DFT results

When the (001) surface of Y4SiS3 (I4/mmm) is calculated with r2SCAN+rVV10, the γ_surf is 0.9 J m-2.
We ran r2SCAN+rVV10 on Br₂Ca₂CuO₂ (I4/mmm) and found that its calculated density is 4.38 g cm⁻³, its formation energy with respect to competing phases is -15 meV atom⁻¹ and its E_coh per atom is 4.66 eV per atom.
When a Ru dopant on a Ti site in monoclinic La₂O₇Ti₂ is calculated with the study of a defect (r2SCAN, against HSE06's band edges), the E_f(defect) at EF = (EV + EC)/2 for the most favorable chemical potentials is -0.09 eV.
We ran DFT (r2SCAN) on Y5Mo2O12 (C2/m) and found that its calculated density is 5.50 g cm⁻³, its formation energy with respect to competing phases is -34 meV atom⁻¹ and its E_coh per atom is 6.82 eV per atom.
When Mn3Nb(PO4)6 (R3) is calculated with DFT (r2SCAN) (remark: the magnetic order is undecided), the net magnetic moment μ is 0.1 μB/atom.
We ran DFT (r2SCAN) on Ge₄Ni₄Sr₃ (Immm) (remark: +0.33 eV on another face) and found that its r2SCAN Ead(CH₃) is 0.09 eV.
When ScV2O6 (P1) is calculated with r2SCAN+U, the volume is 12 A^3/atom.
When AgCs₃Te₂ (R3̄c) is calculated with r2SCAN+rVV10, the bulk modulus K is 13 GPa.
When Ti2TaC3 (Pnma) is calculated with DFT (r2SCAN), the net magnetic moment μ is 0.0 μB/atom.
When the (110) surface of Ba8HfTi7O24 (I4mm) is calculated with DFT (r2SCAN), the γ_surf is 1.4 J m-2.
We ran DFT (r2SCAN) on a dilute Nb solute in Fe₂Ir₃ (R3̄m) and found that its solution energy of Nb is -1.19 eV, its solution energy of Nb at the solubility limit is 1.44 eV and its volume change per Nb solute atom is 4.0 Å^3.
When the (001) surface of TbO(OH) (P21/m) (atoms: as cut, against: GaAs) is calculated with HSE06, as a correction to r2SCAN+rVV10 (remark: 4f levels left out), the E_vac − E_VBM (HSE06) is 8.62 eV and the electron affinity χ calculated with HSE06 is 3.06 eV.
When a (110) slab of BiZr₃ (I4̄) is calculated with DFT (r2SCAN), the work function Φ is 3.5 eV.
We ran DFT (r2SCAN) on SrCdO2 (P4/mmm) and found that its calculated density is 6.39 g cm⁻³, its formation energy with respect to competing phases is 59 meV atom⁻¹ and its E_coh per atom is 4.19 eV per atom.
We ran r2SCAN+rVV10 on AuCu3-type PrSn₃ and found that its volume is 27 A^3/atom. Experiment gives it a volume of 26.22 Å³/atom (diffraction).
We ran r2SCAN+rVV10 on Au₁₇Sr₂ (R3̄m) and found that its calculated density is 15.73 g cm⁻³, its formation energy with respect to competing phases is 3 meV atom⁻¹, its E_coh per atom is 3.90 eV per atom and its N(EF) is 0.21 per eV per atom.
When Au₁₂Ba (I4/mmm) is calculated with DFT (r2SCAN), the net magnetic moment μ is 0.0 μB/atom.
When a (010) slab of HgMg₂S₃ (Fdd2) is calculated with HSE06, as a correction to r2SCAN+rVV10, the HSE06 E_vac − E_VBM at the most stable surface is 6.91 eV and the electron affinity χ calculated with HSE06 is 4.12 eV.
When B₂TiV (Amm2) is calculated with DFT (r2SCAN), the calculated density is 5.14 g cm⁻³, the formation energy with respect to competing phases is 17 meV atom⁻¹, the E_coh per atom is 6.33 eV per atom and the N(EF) is 0.47 per eV per atom.
We ran DD-RSH-CAM with spin-orbit coupling on ordered Mg₀.₂₅Cd₀.₇₅Se (P4̄3m) and found that its computed energy gap is 2.5 eV.
We ran DFT (r2SCAN) on Fe₅Ga₂Si (C2/m) and found that its calculated density is 7.51 g cm⁻³, its formation energy with respect to competing phases is 105 meV atom⁻¹, its E_coh per atom is 4.27 eV per atom and its N(EF) is 0.49 per eV per atom.
We ran DFT (r2SCAN) on an interstitial Ga atom in columbite-type MgO₆V₂ (Pbcn) and found that its binding energy (BE) of one additional Ga atom is 0.83 eV, its effective volume of one added gallium atom is 14.4 Å^3 and its total magnetic moment of the cell with one extra Ga atom relative to the pristine cell is 3 μ_B.
When CuPd₃Zn₄ (P4/mmm) is calculated with DFT (r2SCAN), the formation energy from the elements is -0.5 eV per atom.
When AgPt5Se8 (F-43m) is calculated with DFT (r2SCAN), the volume is 22 A^3/atom.